First-principles data

## cubic intermetallic V7Rh (space group Im-3m)
MACE-MPA-0 (machine-learned potential) results
minimum optical phonon frequency ω_min at the Γ point (imaginary modes negative): 137.5 1/cm

## B2 CoFe (space group Pm-3m), -1.2% biaxial strain in the (110) plane
HISS results
minimum optical phonon frequency ω_min at the Γ point (imaginary modes negative): 282.9 1/cm

## tetragonal intermetallic HfIn2 (space group P4/mmm)
HSEsol results
theoretical band gap: 0.00 eV

## Zr8AgAuIn2 (space group C2/m), +2% biaxial strain in the (001) plane
PET-MAD-S 1.6 (machine-learned potential) results
remark: doubtful: it relaxed to a cell whose proportions differ from the given one's by over 8%
minimum optical phonon frequency ω_min at the Γ point (imaginary modes negative): 49.03 1/cm

## triclinic ordered LiCaBr2.5Cl0.5 (space group P1)
DD-PBE0 results
theoretical band gap: 7.34 eV

## cubic sodium zirconium bromide Na2ZrBr6 (space group Fm-3m)
LDA results
average ε∞: 3.800
n∞ (orientational average): 1.949
birefringence Δn (ne − no): 0.000

## trigonal Be3Cd3S5Se (space group P3m1)
r2SCAN results
remark: without LO-TO splitting
highest Γ-point phonon frequency: 621 1/cm

## orthorhombic ordered Sr0.5Ca0.5Ir2Ge2 (space group Cmmm)
HSE06 results
polycrystalline longitudinal sound velocity: 4.607 km s⁻¹
transverse elastic wave velocity in the polycrystal: 2.729 km s⁻¹
elastic Debye temperature θD: 341.3 K

## Sc3AlSi2 (space group Immm), +2.25% shear strain between [100] and [010]
r2SCAN results
remark: without LO-TO splitting
highest Γ-point phonon frequency: 382 1/cm

## tetragonal cesium magnesium phosphide CsMgP (space group P4/nmm)
SCAN+rVV10 results
theoretical band gap: 1.57 eV

## CaAuZn2Si (space group I4mm)
GAM results
mean density of states in a window of roughly ±0.2 eV centred on EF: 0.328 states/eV per atom

## Zr2TiRh (space group P4/mmm)
PBEsol results
bulk modulus B0: 136 GPa

## monoclinic tin platinum telluride SnPtTe4 (space group P2/m)
r2SCAN results
volume per atom: 28.7 Å3/atom

## cubic intermetallic ZrNbAl4 (space group F-43m)
PBEsol results
bulk modulus B0: 133 GPa

## MgZn3Se3Te (space group Pmm2)
HSE06 results
heat of formation: -0.93 eV per atom

## hexagonal molybdenum phosphide (space group P-6m2), +1.5% biaxial strain in the (11-20) plane
HSE03 results
volume per atom: 14.4 Å3/atom
measured: unstrained MoP (P-6m2): volume 14.35 Å³/atom (diffraction)